Calculations on orthorhombic CuAuClI (Pmm2) with PBE+D3(BJ) yield a crystal density of 6.758 g/cc, an average nearest-neighbor distance of 2.488 Å, a lattice parameter along the a axis of 4.179 Å, a length of lattice vector b of 4.222 Å, a c of 5.889 Å and a mean Cu-site bond distance (CN = 2) of 2.360 Å.

Calculations on MgZn3S2Se2 (P3m1) with PBEsol+D3 (remark: without LO-TO splitting) yield a maximum zone-center phonon frequency (no LO-TO splitting) of 386 cm^-1.

With HSE06, we obtain for a sheet of ZrPb3S8 (with the lattice vectors of ZrSn3S8) an EA of 6.40 eV.

With PBE, we obtain for cubic Sc2Co21B6 (Fm-3m) a magnetic moment per atom of 0.73 μB per atom.

With PBE0, we obtain for HfTiO4 (P-4m2) (on the lattice of HfZrO4) a computed smallest valence-to-conduction band gap at the same k-point of 4.529 eV.

With HSE06, we obtain for a sheet of platinum diselenide (PtSe2) a computed smallest valence-to-conduction band gap at the same k-point of 2.194 eV.

Calculations on orthorhombic ordered Sn0.5Ge0.5O2 (Cmmm) with TPSS yield a lowest optical-branch frequency at the BZ center (negative for an imaginary mode) of 115.7 cm^-1.

With PBEsol, we obtain for rhombohedral CoPdSi4 (R-3m) (uniaxial strain ε = -1% along [0001]) (remark: doubtful: the average over energy may be far from the value at the Fermi level itself, and can even change the other way) a DOS within ~0.4 eV of E_F of 0.226 states/eV per atom.

Calculations on Co2Ge (Pnma) (-1% biaxial strain in the (010) plane) with vdW-DF2 yield a DOS within ~0.4 eV of E_F of 0.968 states/eV per atom, a spin polarization around the Fermi energy of -22.45 % and a maximum atom-resolved spin moment of 0.647 μB.

Calculations on MgCuAl2 (Cmcm) with PBE yield an average volume per atom of 16.7 Å³ per atom. Measurements on it find a volume of 16.55 Å³/atom (diffraction).

With PET-OMat-S (machine-learned potential), we obtain for monoclinic ordered W0.125Mo0.875 (P2/m) an average volume per atom of 15.8 Å³ per atom.

Calculations on tetragonal Sr3NiFe2O6 (P4/mmm) with PBE yield a ΔE_f of -1.88 eV/atom.